Simulation summary

At the rev-vdW-DF2 level, graphite (C) (P63/mmc) shows a volume per atom of 8.7 Å³/atom. In experiments on C (P63/mmc), the volume is 8.82 Å³/atom (diffraction). At the DFT-LDA level, SnGe₂Se₃ (Cm) shows a volume per atom of 23.0 Å³/atom. At the rVV10 level, Ge4SSe3 (Pm) shows a volume per atom of 24.3 Å³/atom. According to PET-OMat-S (machine-learned potential), ordered CdTe₀.₅S₀.₅ (P4/mmm) has a volume per atom of 25.1 Å³/atom. According to MACE-MPA-0 (machine-learned potential), CsRbKScH6 (F-43m) has a volume per atom of 19.9 Å³/atom. According to GGA-PBE, PdAu₃ (Fm3̄m) has a volume per atom of 17.3 Å³/atom. At the GGA-PBEsol level, Ta₂VC₃ (Immm) shows a volume per atom of 10.4 Å³/atom. At the PBE+D3(BJ) level, K₃Cl₂Br (Immm) shows a volume per atom of 32.4 Å³/atom. According to PET-OMat-S (machine-learned potential), rutile VO₂ (remark: doubtful: it relaxed to a cell whose proportions differ from the given one's by over 8%) has a volume per atom of 10.3 Å³/atom. As measured, it has a volume of 9.77 Å³/atom (diffraction). At the PBE+D3(BJ) level, BiSbS₃ (Cm) shows a volume per atom of 24.2 Å³/atom. According to revPBE, ScGaO3 (R32) has a volume per atom of 11.3 Å³/atom. At the PET-OMAD-S (machine-learned potential) level, AlInB3N5 (Cm) shows a volume per atom of 8.2 Å³/atom. According to DFT-LDA, Mg₅ZnCdSe₇ (Imm2) has a volume per atom of 20.1 Å³/atom. According to Stillinger-Weber (force field), Hg4TeSe3 (P-43m) has a volume per atom of 29.5 Å³/atom. At the GGA-PBE level, Li₂ZrMoO₆ (R3) shows a volume per atom of 11.0 Å³/atom. At the GGA-PBEsol level, C49 HfSi₂ shows a volume per atom of 16.0 Å³/atom. Measurements on it find a volume of 16.23 Å³/atom (diffraction). According to GGA-PBEsol, CaMgH4 (I41md) has a volume per atom of 12.5 Å³/atom. According to MACE-MPA-0 (machine-learned potential), MgZn4O5 (Imm2) has a volume per atom of 12.4 Å³/atom. At the GGA-PBE level, GaAl₂ (Immm) shows a volume per atom of 17.2 Å³/atom. According to EAM (force field), Ag₃Al₄ (C2/m) (remark: doubtful: it relaxed to a cell whose proportions differ from the given one's by over 8%) has a volume per atom of 16.7 Å³/atom. At the DFT-LDA level, Sn₂CGe (R3m) shows a volume per atom of 20.8 Å³/atom. At the CHGNet 0.3.0 (machine-learned potential) level, fcc Sn shows a volume per atom of 28.1 Å³/atom. In experiments on Sn (I41/amd), the volume is 27.06 Å³/atom (298 K, diffraction). At the r2SCAN meta-GGA level, ordered GeSe₀.₅Te₀.₅ (Cm) shows a volume per atom of 25.8 Å³/atom. At the GGA-PBE level, CaZn₅B₂N₆ (I4/mmm) shows a volume per atom of 11.5 Å³/atom. According to r2SCAN meta-GGA, WRuO₄ (Cmmm) has a volume per atom of 10.9 Å³/atom. At the DFT-LDA level, PdCo2IrSi8 (P2/m) shows a volume per atom of 13.7 Å³/atom. At the GGA-PBE level, Fe₃CoPdNi (Amm2) shows a volume per atom of 12.2 Å³/atom. At the PET-OMat-S (machine-learned potential) level, In₂CS (R3m) shows a volume per atom of 21.5 Å³/atom. At the SevenNet-0 (machine-learned potential) level, CoNi₂PdSi₈ (Pmm2) shows a volume per atom of 13.9 Å³/atom. At the PET-OMat-S (machine-learned potential) level, In₂NAs (P3m1) shows a volume per atom of 22.3 Å³/atom. At the GGA-PBEsol level, GaAs shows a volume per atom of 23.0 Å³/atom. As measured, it has a volume of 22.59 Å³/atom (diffraction). According to SevenNet-0 (machine-learned potential), BaPbNb₂O₆ (P4/mmm) has a volume per atom of 14.1 Å³/atom.